With LAK, we obtain for A15 Cr$_{3}$Ir a longitudinal speed of sound of 5.04 km/s, a transverse speed of sound of 2.97 km/s and a Debye temperature of 406 K. In the lab, it shows a Debye temperature of 449 K (A15).
With AM05, we obtain for UO$_{2}$ [Fm-3m, No. 225] a spin moment of U of 1.65 μB. Experimentally, UO2 (Fm-3m) has an ordered moment of 1.74 μB (for U).
Calculations on LiYF$_{4}$ [I4$_{1}$/a, No. 88] with r2SCANh yield a highest phonon at Γ with LO-TO splitting of 591 cm⁻¹.
Calculations on skutterudite CeFe4P12 with BEEF-vdW yield a calculated least direct gap of 0.48 eV. Experimentally, it has an optical gap of 0.23 eV (filled skutterudite, optical).
With vdW-DF2, we obtain for PbVO$_{2}$(SeO$_{3}$)F [Pbca, No. 61] a lattice constant a of 8.345 Å, a lattice constant b of 13.346 Å and a lattice constant c of 10.120 Å. Experiment gives it a = 8.147, b = 13.026, c = 9.812 Å (293 K, diffraction, on the paper's own axes).
With BLYP, we obtain for barite-type KClO$_{4}$ an energy of formation of -0.50 eV per atom. Experimentally, it has a formation enthalpy of -104 kcal/mol (298 K).
Calculations on FeGe(OH)6 [P1] with revPBE+D3 (remark: D3 may have made this false) yield a net moment of 0.29 μB per atom.
Calculations on Mn$_{3}$Al$_{2}$Si$_{3}$O$_{12}$ [Ia-3d, No. 230] with RPBE yield an elastic constant C33 of 250 GPa, an elastic constant C44 of 74.4 GPa and an elastic constant C66 of 74.4 GPa. In the lab, it shows a C44 of 95.2 GPa (spessartite, garnet, single crystal, 298 K, 95 mol% spessartite).
With HSE06+D3, we obtain for CsTmCdTe$_{3}$ [Cmcm, No. 63] an energy of formation of -1.25 eV per atom.
With DFT-PBE, we obtain for Ba$_{3}$NiSb$_{2}$O$_{9}$ [P6$_{3}$mc, No. 186] a lattice constant a of 5.863 Å and a lattice constant c of 14.514 Å. Measurements on it find a = 5.837, c = 14.392 Å (diffraction).
With revPBE+D3, we obtain for zinc blende AlP a highest phonon at Γ with LO-TO splitting of 508 cm⁻¹ and a LO phonon at Γ of 508 cm⁻¹. As measured, AlP (F-43m) has a zone-centre LO phonon of 62.1 meV (zincblende).
With r2SCAN+rVV10, we obtain for β-Bi$_{2}$Mo$_{2}$O$_{9}$ a lattice constant a of 11.796 Å, a lattice constant b of 10.762 Å, a lattice constant c of 16.722 Å and a cell angle β of 134.66 degrees.
Calculations on orthorhombic YF3 [Pnma] with HSEsol yield a calculated band gap of 10.30 eV.
With DFT-PBEsol, we obtain for C14 ZrAl$_{2}$ [P6$_{3}$/mmc, No. 194] a volume of 17.3 Å³ per atom.
With revPBE+D3, we obtain for CdI2-type MgI$_{2}$ a lattice constant a of 4.100 Å and a lattice constant c of 6.749 Å. Experimentally, it has a = 4.15 Å (CdI2 type).
Calculations on Cs$_{2}$ZnSn$_{3}$Se$_{8}$ [P2$_{1}$2$_{1}$2$_{1}$, No. 19] with optB86b-vdW yield a calculated least direct gap of 0.96 eV. Experiment gives it a band gap of 2.12 eV (orthorhombic).